DFT results

* Na2CoMnO4 (Imma): DFT (r2SCAN) volume 10.0 Å³ per atom
* potassium lanthanum tetrafluoride (Pnma): r²SCAN0 volume 15.6 Å³ per atom
* guyanaite (chromium(III) oxyhydroxide) (Pmn2_1): DFT-PBE volume 7.9 Å³ per atom [measured: volume 7.82 Å³/atom (diffraction)]
* Li2MgSi (F-43m): DFT-PBE volume 16.2 Å³ per atom
* Ga2NiTb (Cmmm): DFT-PBE volume 18.3 Å³ per atom
* CeTh7 (Fm-3m): DFT (r2SCAN) volume 31.7 Å³ per atom
* potassium hexafluoromolybdate(III) (Fm-3m): DFT (r2SCAN) volume 18.2 Å³ per atom
* LiCr(CO3)2 (R-3): r²SCAN+U volume 9.0 Å³ per atom
* Bi2MgSr2 (Cmc2_1): DFT-PBE volume 36.4 Å³ per atom
* Cl6Cr2NaTl (R3): r²SCAN+rVV10 volume 22.9 Å³ per atom
* KIr4As3 (P4/mmm): DFT (r2SCAN) volume 19.2 Å³ per atom
* Eu2O6SbSc (C2/m): DFT (r2SCAN) volume 13.0 Å³ per atom
* BiPd4 (I4/m): DFT-PBE volume 17.2 Å³ per atom
* CrGeMnO6 (Pmn2_1): r²SCAN+U volume 9.4 Å³ per atom
* B2BaO6Si (R-3c): DFT (r2SCAN) volume 11.0 Å³ per atom
* As4Fe5Mn2 (P4mm): DFT (r2SCAN) volume 15.3 Å³ per atom